Computed values

## HfZrSe3Te (space group C2/m), sheet, 3 layers
HSE06+D3 results
ionization energy: 5.58 eV

## monoclinic ordered Sn0.6Si0.3Ge0.1 (space group Cm)
PET-OMAD-S (machine-learned potential) results
bulk modulus: 51 GPa

## tetragonal Ag4Cu(100) surface (space group P4/nmm), 4.3 Å thick film
HSE06 results
calculated band gap: 0.00 eV

## triclinic AlC4Nb2Ti (space group P-1), neutral C monovacancy (next to 1 Al, 3 Nb and 2 Ti), 32-atom cell, chemical potentials of the pure elements
PBEsol results
formation energy: 0.31 eV

## orthorhombic Al5AsNP3(100) surface (space group Imm2), 7.5 Å thick film
rMS-RPBEl results
ionization energy: 5.23 eV

## triclinic AuI4O12Rb (space group P1), neutral O monovacancy (site 6 of 6), simulation box of 36 atoms
HISS results
calculated widest gap near the Fermi level: 2.949 eV
calculated gap between filled and empty levels: 2.949 eV
observed: undoped AuI4O12Rb (C2): band gap = 2.5 eV

## orthorhombic Pt2Si3Ta (space group Pmc21)
HSE06 results
remark: doubtful: it includes the strain energy of another functional's geometry
formation energy: -0.73 eV/atom

## CaIrO3 (space group Cmcm), Sb substituting for Ir, 1 in 6
HSE06 results
remark: doubtful: it includes the strain energy of another functional's geometry
substitution energy: -2.80 eV